Calculated properties

Task: estimate the r2SCANh result for AsBi3O36Ta12 (Cm, no. 8).
Answer: calculated E_gap 4.24 eV

Task: estimate the the study of doping limits (r2SCAN, against HSE06's band edges) result for Cu2GeO3 (Cc, no. 9).
Answer: E_CBM − E_pin for n-type doping 0.69 eV, p-type Fermi-level pinning energy above the valence-band maximum -0.31 eV and min(n-type doping limit below CBM, p-type doping limit above VBM) -0.31 eV

Task: estimate the r²SCAN result for B2C2Mg (Pnnm, no. 58).
Answer: compression modulus 147 GPa

Q: What does r2SCAN+rVV10 give for Bi3In5 (I4/mcm, no. 140)?
A: The net magnetic moment μ is 0.00 Bohr magnetons per atom.

Task: estimate the r2SCAN+rVV10 result for the (210) surface of HfO2 (Pca21).
Answer: surface energy σ 1.85 J/m2

Q: What does r²SCAN give for Zr8C4O3 (R-3m)?
A: The shear modulus G is 119 GPa and the E is 298 GPa.

Q: What does r²SCAN give for CaNiIr (Imma)?
A: The V/N is 16.3 Å3/atom.

Q: What does r²SCAN give for La7TmNb24O72 (Cm) (remark: 4f moments left out)?
A: The net magnetic moment μ is 0.00 Bohr magnetons per atom.

Task: estimate the HSE06 result for HgZn2Te2S (Cmc21).
Answer: p-type Fermi surface complexity factor calculated with the HSE06 hybrid functional 1.0, HSE06 hole effective mass along the lightest direction 0.29 m_0, HSE06-calculated hole mass mh along the highest-mass direction 1.34 m_0, min[E_VB1(k) − E_VB2(k)] for the top two valence bands near the VBM (HSE06) 0.12 eV, assured hole Fermi surface complexity factor (HSE06) 1.0 and assured hole DOS mass mdh calculated with the HSE06 hybrid functional 0.41 m_0

Q: What does r²SCAN give for an In2P4SnZn(1 1 0) slab (I-42m, no. 121)?
A: The surface energy σ is 0.76 J/m2.

Task: estimate the r²SCAN result for FeSi-type GaPd.
Answer: ΔEf -0.66 eV/atom
As measured, it has a formation enthalpy of -143 kJ/mol (give or take 0.024, by high-temperature direct synthesis calorimetry).

Task: estimate the r²SCAN result for Mg2Zr (I4/mmm, no. 139) (no spin).
Answer: mass per unit volume 3.49 g/cc, cohesive energy 3.03 eV/atom and DOS at EF 0.754 per eV per atom

Q: What does r²SCAN give for GeMg5Rh6 (Immm, no. 71)?
A: The ΔEf is -0.58 eV/atom.

Q: What does r2SCAN+rVV10 give for InTa3 (P4/mmm, no. 123)?
A: The ΔEf is -0.01 eV/atom.

Q: What does r²SCAN give for AlAu2Ti (Fm-3m, no. 225)?
A: The compression modulus is 157 GPa.

Q: What does r²SCAN give for a C3In2Zr5(01-12) slab (R-3m, no. 166)?
A: The workfunction is 3.61 eV.

Q: What does r²SCAN give for Co2Fe13 (C2/m, no. 12)?
A: The surface energy of the most stable facet and termination is 2.38 J/m2 and the work function of the most stable termination of the lowest-energy surface is 3.72 eV.

Task: estimate the r²SCAN result for H(i) in HfN4Ti2 (Cmcm, no. 63).
Answer: binding energy of an extra hydrogen atom to the host lattice 0.38 eV, relaxation volume of one H interstitial 2.4 Å^3 and M_tot(host cell + one H atom) − M_tot(host cell) 0.00 Bohr magnetons

Task: estimate the the study of adsorption in HSE06 (starting from r2SCAN's structures) result for the (010) surface of NbMoB3 (Cmcm).
Answer: adsorption energy E_ads of CO calculated with the HSE06 hybrid functional -2.09 eV

Q: What does r²SCAN give for a BaMg11(1 1 0) slab (I41/amd, no. 141)?
A: The surface energy σ is 0.80 J/m2.

Q: What does r2SCANh give for CdNb8O28Sn7 (C2, no. 5)?
A: The ΔEf is -2.26 eV/atom.

Task: estimate the r²SCAN result for Nb (Pm-3m, no. 221) (no spin).
Answer: ΔEf 0.06 eV/atom

Q: What does r²SCAN give for Ba2CoO7Si2 (P-421m, no. 113)?
A: The ΔEf is -2.90 eV/atom.

Task: estimate the r2SCAN+rVV10 result for Ag3CsNd2Te5 (Cmcm, no. 63).
Answer: V/N 31.9 Å3/atom
As measured, Ag3CsNd2Te5 (Cmcm) has a volume of 31.85 Å³/atom (293 K, diffraction).